Computed values

Within r²SCAN, Ti5Ga3 [P63/mcm] is found to have an E_form of -0.48 eV atom⁻¹. Within r2SCAN+rVV10, PdTe [P4_2/m, no. 84] (remark: with most of the surface rearranged) is found to have an area fraction of {001} facets in the Wulff shape of 9 %. The (210) surface of Fe2Ga [Pnma, no. 62] was studied in r²SCAN (remark: relaxed again to a b axis 12% shorter than its try's), where its adsorption energy E_ads of O at the r2SCAN level equals -0.873 eV. CaSn4Te5 [R-3m, no. 166] was studied in HSE06, where its theoretical minimum vertical gap between the valence and conduction bands equals 0.57 eV and its bandgap calculated with spin–orbit coupling (SOC) equals 0.34 eV. Ta6C5 [C2/m, no. 12] was studied in r²SCAN, where its theoretical density equals 14.50 g/cm³, its ΔE vs. competing phases equals 55 meV per atom, its atomisation energy per atom equals 8.46 eV atom⁻¹ and its total DOS at the Fermi energy equals 0.36 per eV per atom. Within r²SCAN, ScHf2N3 [P-3m1, no. 164] is found to have an average volume per atom of 11.5 Å^3/atom. Within r²SCAN, a neutral V vacancy in Sr5V3O13 [P63/m] is found to have a ΔM_tot per vacancy of 1 μ_B. Ca2Pd3 [Immm, no. 71] was studied in r²SCAN, where its K0 equals 79 GPa. Li3Rh2Ga3 [R3m] was studied in r²SCAN, where its modulus of rigidity equals 42 GPa and its Young's modulus equals 111 GPa. Within r²SCAN, the (11-28) surface of CaZnGe [P6_3/mmc, no. 194] is found to have a work function of 3.80 eV. In experiments on Li2PdAl (F-43m), the volume is 13.72 Å³/atom (diffraction). Li2PdAl [F-43m] was studied in r²SCAN, where its average volume per atom equals 13.9 Å^3/atom. Within r²SCAN, AgCuCdSiS4 [I-4, no. 82] is found to have a formation energy E_f of the most favorable swap defect between two different elements of 0.16 eV. Within r2SCAN+rVV10, Sc5HfN5 [C2/m] is found to have a K0 of 196 GPa. Within r²SCAN, the (0001) surface of Y4N3 [R-3m, no. 166] (remark: on (0001), nearest to Y) is found to have a r2SCAN H2(g) dissociative chemisorption barrier of 0.151 eV and a r2SCAN transition-state energy for H2 dissociation of 0.15 eV. Within G0W0@r2SCAN, ScInN2 [Pmc2_1, no. 26] is found to have a theoretical G0W0 band gap of 2.78 eV. ScInS3 [Cmc2_1, no. 36] (gap: HSE06, wavelength: 589, thickness: 500) was studied in r2SCAN with independent particles and HSE06's gap, at 589 nm, where its refractive index at 589 nm (for photon energies below the direct gap) equals 2.59 and its birefringence at 589 nm (if below the direct band gap) equals 0.260. In experiments on Ga2Te3 (sphalerite, F-43m), the band gap is 1.35 eV (298 K). Within HSE06, Ga2Te3 [Cc, no. 9] is found to have a theoretical minimum vertical gap between the valence and conduction bands of 1.33 eV and a bandgap calculated with spin–orbit coupling (SOC) of 1.07 eV. Zr15N16 [P-1, no. 2] was studied in r²SCAN, where its theoretical density equals 6.91 g/cm³, its ΔE vs. competing phases equals 10 meV per atom, its atomisation energy per atom equals 7.14 eV atom⁻¹ and its total DOS at the Fermi energy equals 0.29 per eV per atom. Within r2SCAN+U, SrV4O10 [P-1, no. 2] (remark: the magnetic order is undecided) is found to have a largest site-resolved magnetic moment of 0.66 μ_B, a μ_0M_s of 0.12 T and an energy of the lowest non-ferromagnetic order relative to the ferromagnetic state of 0.0 meV per magnetic atom. Within HSE06, Li2Te2O5 [P21/c] is found to have a theoretical minimum vertical gap between the valence and conduction bands of 4.50 eV. Cd2Ga2O5 [R3m, no. 160] was studied in HSE06, where its HSE06 Fermi surface complexity factor for electrons equals 1, its HSE06 electron effective mass along the lightest direction equals 0.23 m₀, its effective mass m* of electrons along the axis of largest mass from the HSE06 hybrid functional equals 0.24 m₀, its minimum same-k energy spacing from the lowest conduction band to the next near the conduction band minimum in HSE06 equals 2.24 eV, its assured electron complexity factor (HSE06) equals 1 and its assured electron density-of-states effective mass (HSE06) equals 0.22 m₀. NaZnAs [P4/nmm, no. 129] was studied in r²SCAN, where its formation energy E_f of the most favorable swap defect between two different elements equals 1.96 eV. Within r²SCAN, Ho8Cu8AuPb7 [Fmm2] (remark: 4f moments left out) is found to have a total magnetic moment per atom of 0.00 μB/atom. A neutral Ag vacancy (V_{Ag}) in Ag3SnTe4 [I-42m, no. 121] was studied in r²SCAN, where its ΔM_tot per vacancy equals 0.00 μ_B.